When GeSi7 in Cmm2 is calculated with r²SCANh, the calculated direct gap Eg,dir is 0.993 eV. When beta-Si₃N₄ in P6₃/m, hexagonal (under +2.25% shear between [0001] and [11-20]) is calculated with hybrid DFT (HSE06), the calculated direct gap Eg,dir is 6.025 eV, the strain energy per atom is 1.781 meV/atom and the shear stress τ is 2.446 GPa. In the lab, unstrained Si3N4 (Fd-3m) shows a band gap of 4.85 eV (powder, soft X-ray emission and absorption). We ran hybrid DFT (HSE06) on LiGaO2 in I-42d and found that its calculated direct gap Eg,dir is 5.032 eV. Measurements on LiGaO2 (orthorhombic, Pna21) find a band gap of 5.6 eV. We ran r²SCANh on B₃N₂P in I-4m2, tetragonal (uniaxially strained by -1.6% along [110]) and found that its calculated direct gap Eg,dir is 2.530 eV. When AgAlS₂ (silver aluminum sulfide) in R-3m, rhombohedral is calculated with hybrid DFT (HSE06), the calculated direct gap Eg,dir is 3.203 eV. In experiments on AgAlS2 (I-42d), the band gap is 3.13 eV (single crystal, room-temperature gap). We ran WC on SrCaTi2N4 in P4mm and found that its calculated direct gap Eg,dir is 0.777 eV. When BaAg₂SnS₄ (barium silver tin sulfide) in I222, orthorhombic (uniaxially strained by -3.6% along [010]) is calculated with hybrid DFT (HSE06), the calculated direct gap Eg,dir is 2.156 eV, the strain energy per atom is 2.395 meV/atom and the uniaxial normal stress (compression negative) is -0.830 GPa. We ran RS-DDH on Ba2HfZrO6 in Fm-3m (-3% biaxial strain in the (001) plane) and found that its calculated direct gap Eg,dir is 5.261 eV.